1. AgC6F5 (Cmcm, #63), shear strain of +1.12% between the [001] and [100] directions: GLLB-SC computed Eg (direct) 5.046 eV
2. beta-MgMoO4, -2.25% (001) biaxial strain, out-of-plane dimension fixed: HSE06 computed Eg (direct) 5.346 eV, energy relative to the unstrained structure 10.55 meV/atom, average in-plane stress (tensile positive) -5.498 GPa [observed: unstrained MgMoO4 (C2/m): band gap = 4.97 eV (single crystal, optical absorption edge)]
3. Ga3AlTeSe3 (P3m1, #156): HSE06+D3 computed Eg (direct) 1.460 eV, direction-averaged hole mass mh (harmonic mean) 0.455 m₀
4. InAlP2 (indium aluminum phosphide) (P-4m2, #115), ε_[001] = +3%, uniaxial: GW (G0W0@PBE) computed Eg (direct) 2.360 eV [observed: Al0.5In0.5P (alloy, F-43m): smallest direct gap = 2.61 eV (film, 6e+17 carriers per cm³, p-type cladding layer in laser structure, photoreflectance)]
5. Cd2SeTe (R3m, #160), with the lattice vectors of Hg2SeTe: PBEsol (remark: doubtful: the gap is so narrow that the bands may be crossed or inverted) computed Eg (direct) 0.084 eV
6. Cd6MgZnS6Se2 (Fmm2), +3.6% biaxial strain in the (010) plane: M06-SX computed Eg (direct) 1.812 eV
7. Al6NP4As (P3m1, #156), at 8 GPa: PBEsol+D3(BJ) computed Eg (direct) 0.242 eV
8. Pb2CdO3 (lead cadmium oxide) (I4/mmm, #139): TASK computed Eg (direct) 2.226 eV
9. orthorhombic KCNS: HSE06@PBE computed Eg (direct) 5.226 eV
10. Sc2Ni2O7 (scandium nickel oxide) (Fd-3m, #227): HSEsol computed Eg (direct) 1.803 eV
11. Ag2HgGeS4 (Pmn2_1, #31), with the lattice vectors of Ag2HgGeSe4: HSE06 computed Eg (direct) 1.183 eV, median optical excitation energy 5.373 eV
12. AuSi6F5 (Cmcm, #63): LC-ωPBE (remark: doubtful) computed Eg (direct) 5.262 eV, median optical excitation energy 7.971 eV
13. SrSe (strontium selenide) (Pm-3m, #221), with the lattice vectors of BaSe: DD-RSH-CAM computed Eg (direct) 2.500 eV [observed: unstrained SrSe (NaCl structure, Fm-3m): smallest direct gap = 4.47 eV (2 K, at X)]
14. In7GaAs4P4 (Pm, #6): HSE06 computed Eg (direct) 0.829 eV
15. PF3 (Ama2, #40), at 4 GPa: GW (G0W0@r2SCAN) computed Eg (direct) 10.00 eV
16. ScTaS4 (scandium tantalum sulfide) (P2/m, #10), +2.4% (100) biaxial strain, out-of-plane dimension fixed: LDA computed Eg (direct) 0.311 eV
17. AlGaS2Se (Cmc2_1, #36), -1.6% biaxial strain parallel to (010): r2SCAN+D3(BJ) computed Eg (direct) 2.885 eV
18. monoclinic LaTaO4: WC computed Eg (direct) 3.526 eV
19. C5FeO5 (C2/c, #15), +2.4% biaxial strain parallel to (100): MN12-SX computed Eg (direct) 4.863 eV
20. AlTaO4 (aluminum tantalum oxide) (P2_1/c, #14): PBEsol computed Eg (direct) 3.765 eV
21. X2-Y2SiO5 (C2/c), +1.5% biaxial strain in the (010) plane, other dimensions held: HSE06 computed Eg (direct) 6.391 eV [observed: unstrained Y2SiO5 (C2/c): optical gap = 6.69 eV (8 K)]
22. KLiTeBr4Cl2 (C2): HSE06 computed Eg (direct) 3.401 eV
23. HgBe7S5Se3 (P3m1): r2SCAN computed Eg (direct) 1.457 eV
24. beta-MoSi2: WC (remark: doubtful: the gap is so narrow that the bands may be crossed or inverted) computed Eg (direct) 0.534 eV